Simulation summary

* monoclinic Ga2S3 [Cc], -1% uniaxial strain along [010]: PET-OMat-S (machine-learned potential) (remark: without LO-TO splitting) highest zone-center phonon frequency 388 cm-1; vs lab value: unstrained Ga2S3 (Cc): highest zone-centre phonon = 411 cm⁻¹ (powder, infrared spectroscopy)
* Rb₃CsI₈ [Cm]: PBEsol (remark: without LO-TO splitting) highest zone-center phonon frequency 151 cm-1
* Hf2ZrNi [P4/mmm]: PBEsol (remark: without LO-TO splitting) highest zone-center phonon frequency 192 cm-1
* hexagonal WC [P-6m2], +2.25% shear strain between [0001] and [11-20]: MACE-MPA-0 (machine-learned potential) (remark: without LO-TO splitting) highest zone-center phonon frequency 620 cm-1
* Rb2KAu3Bi2 [R-3m], at 1 GPa: PBEsol (remark: without LO-TO splitting) highest zone-center phonon frequency 163 cm-1
* HfSr₆O₈ [Fm3̄m]: PBEsol (remark: without LO-TO splitting) highest zone-center phonon frequency 572 cm-1
* CoRuTa₆ [Pm3̄]: PET-OMat-S (machine-learned potential) (remark: without LO-TO splitting) highest zone-center phonon frequency 260 cm-1
* Ga₂InAlS₄Se₂ [P1]: MACE-MPA-0 (machine-learned potential) (remark: without LO-TO splitting) highest zone-center phonon frequency 400 cm-1
* Ba5In [P4/mmm], -1.2% biaxial strain in the (100) plane: HSE12 (remark: without LO-TO splitting) highest zone-center phonon frequency 82 cm-1
* In₂CuAgTe₄ [I4̄2m], under biaxial strain of -2% in the (001) plane: PET-OMat-S (machine-learned potential) (remark: without LO-TO splitting) highest zone-center phonon frequency 171 cm-1
* Al2In2PAsSb2 [Cm], -1.5% uniaxial strain along [100]: PBEsol (remark: without LO-TO splitting) highest zone-center phonon frequency 355 cm-1
* Hg₄SiGe₃ [R3m], keeping the Sn₄SiGe₃ lattice: PBEsol (remark: without LO-TO splitting) highest zone-center phonon frequency 293 cm-1
* CuV [Pm3̄m], keeping the VRu lattice: HISS (remark: without LO-TO splitting) highest zone-center phonon frequency 229 cm-1
* Ga₃PdSr [I4mm]: PET-OMat-S (machine-learned potential) (remark: without LO-TO splitting) highest zone-center phonon frequency 191 cm-1
* Co2AlGe2 [P-3m1], +2% biaxial strain in the (0001) plane, other dimensions held: HSE06 (remark: without LO-TO splitting) highest zone-center phonon frequency 328 cm-1
* SbRh₃ [Pm3̄m], (001) biaxial strain, ε_∥ = +2.4%, ε_⊥ = 0: PBEsol (remark: without LO-TO splitting) highest zone-center phonon frequency 212 cm-1
* C11b AlCr₂, (110) biaxial strain, ε_∥ = +1.6%, ε_⊥ = 0: HISS (remark: without LO-TO splitting) highest zone-center phonon frequency 447 cm-1
* AuPdPtHf [I4̄m2]: PBEsol (remark: without LO-TO splitting) highest zone-center phonon frequency 170 cm-1
* Co₄Zr₃Ge₄ [Immm], under biaxial strain of -0.8% in the (001) plane: PET-OMat-S (machine-learned potential) (remark: without LO-TO splitting) highest zone-center phonon frequency 304 cm-1
* CaIr₂SiSn [I4mm]: HSE06 (remark: without LO-TO splitting) highest zone-center phonon frequency 388 cm-1
* Sr₃BaS₄ [P4/mmm]: LDA (remark: without LO-TO splitting) highest zone-center phonon frequency 259 cm-1
* CdRbClBr₂ [P2₁/m], under biaxial strain of +0.75% in the (001) plane: PBEsol (remark: without LO-TO splitting) highest zone-center phonon frequency 253 cm-1
* MoMgSrBaO₆ [F4̄3m]: AM05 (remark: without LO-TO splitting) highest zone-center phonon frequency 799 cm-1
* Ga₃PSb₂ [P3m1], +4.5% shear deformation between [0001] and [112̄0]: PBEsol (remark: without LO-TO splitting) highest zone-center phonon frequency 338 cm-1